formula  space group  case  method  remark  result  lab value
NbHgI4  C2/m  -  vdW-DF-cx  doubtful: it relaxed to a cell whose proportions differ from the given one's by over 8%  formation energy from the elements -0.75 eV/atom  -
Al4BN4P  R3m  under an applied pressure of 1 GPa  GGA-PBEsol  -  atomic volume 10.8 Å³ per atom  -
ordered Sc0.625Ga0.375N  Cmm2  -  GGA-PBEsol  -  calculated lowest direct band-gap energy E_dir 0.994 eV  -
MoP  P-6m2  +1% biaxial strain in the (11-20) plane  PBEsol+DMFT  -  long-time d-shell moment in the paramagnet (maximum over sites) 0.000 μB; largest instantaneous d-shell moment m_inst 1.719 μB; mass enhancement factor 1.093  -
trirutile-type Li2TiF6  -  -  HSE  -  calculated Eg 6.77 eV  -
MnFe3PtNi3  P-4m2  -  PET-OMat-S (machine-learned potential)  -  min. optical phonon freq. at Γ (imag. as negative) 133.8 cm⁻¹  -
Cu2Te  Cmcm  -  r2SCAN+D4+SOC  -  density of states N(E) averaged over approximately EF ± 0.2 eV 0.414 states/eV per atom  -
MnAl  Pm-3m  +2.4% biaxial strain in the (001) plane  HSE  -  magnetization M 1.83 μB/atom  -
Li2TiN2  P-3m1  -  DFT-LDA  -  calculated lowest direct band-gap energy E_dir 1.493 eV  -
zinc blende Si0.5Sn0.5  -  (111) plane strained biaxially by +1.5%  r²SCAN  -  calculated lowest direct band-gap energy E_dir 0.690 eV  -
KNaMnH6  P42/mmc  -  AM05  -  calculated Eg 1.77 eV  -
Zr2TiVS8  P-3m1  at 2 GPa  DFT-LDA  -  calculated Eg 0.00 eV  -
BaCdO2  P3121  -  PBEsol+D3  doubtful: it includes the strain energy of another functional's geometry  formation energy from the elements -1.83 eV/atom  -
Mo4Pd4AgAu3  C2  -  PET-OMat-S (machine-learned potential)  without LO-TO splitting  highest phonon wavenumber at q = 0 (without LO–TO splitting) 214 cm⁻¹  -
wolframite InTaO4  P2/c  -  GGA-PBEsol  -  conduction-band effective mass 1.02 m0  -
Co2TlO3  P-1  -  r²SCAN  -  magnetization M 0.78 μB/atom  -
Cd2Al2Se3Te2  P-3m1  -  PET-OMAD-S+D3(BJ) (machine-learned potential)  -  stiffness matrix element C44 14.67 GPa; νH 0.315  -
HfMnIrRh  F-43m  -  LAK  -  magnetization M 1.25 μB/atom  -
Sc2Rh4ZnIn  R-3m  -  HSE  -  density of states N(E) averaged over approximately EF ± 0.2 eV 0.256 states/eV per atom  -
BeHg3TeS3  Amm2  -  GGA-PBEsol  -  reflectivity at 589 nm 32.04 %; index of refraction n for 589 nm light 3.382; extinction coefficient κ (λ = 589 nm) 0.839; index of refraction n for 193 nm light 2.111; extinction coefficient κ (λ = 193 nm) 1.869; absorption edge at α = 10 μm⁻¹ 1.797 eV  -
HfNi8  I4/mmm  -  HSE  -  density of states N(E) averaged over approximately EF ± 0.2 eV 0.299 states/eV per atom; degree of spin polarisation around EF -38.42 %; largest single-site spin moment (m_max) 0.687 μB  -
C10H12N2O8S2  P-1  -  PET-OMAD-S+D3(BJ) (machine-learned potential)  -  atomic volume 10.1 Å³ per atom  volume = 10.53 Å³/atom (diffraction)
V3W4  R-3  -  r²SCAN  -  density ρ 14.34 g cm⁻³; mean nearest-neighbour distance 2.651 Å; lattice constant a 11.52 Å; lattice constant c 5.366 Å; average nearest-neighbor distance at the 8-coordinate W site 2.675 Å  -
Ba2SrCl6  P-62m  -  vdW-DF3-opt2  -  atomic volume 27.1 Å³ per atom  -
Co3PtNi2  P3m1  -  HSE  doubtful: it includes the strain energy of another functional's geometry  formation energy from the elements -0.09 eV/atom  -
ordered In0.5Al0.5P0.5Sb0.5  P3m1  -  WC  -  atomic volume 27.1 Å³ per atom  -
Ti2Co3NiSiGe3  P1  +1% uniaxial strain along [100]  r²SCAN  -  longest Ti–X distance (X = first-shell neighbor) 3.220 Å; average transverse strain -0.249 %  -
V4AlSn  I422  -  DFT-LDA  -  formation energy from the elements 0.16 eV/atom  -
CoAg8  I4/mmm  -  GGA-PBEsol  -  magnetization M 0.18 μB/atom  -
Sr3SiO  Imma  -0.5% biaxial strain in the (100) plane  HSE  -  lattice constant a 7.124 Å; b-axis lattice constant 10.03 Å; lattice constant c 7.110 Å; density ρ 4.013 g cm⁻³; mean nearest-neighbour distance 2.662 Å; d_min(Si–first shell) 3.155 Å  -
Rh4CoSi2  R-3m  spins parallel  optB86b-vdW  -  atomic volume 13.5 Å³ per atom  -
GaBiSe2  C2/c  -  r²SCAN  -  density of states N(E) averaged over approximately EF ± 0.4 eV 0.141 states/eV per atom  -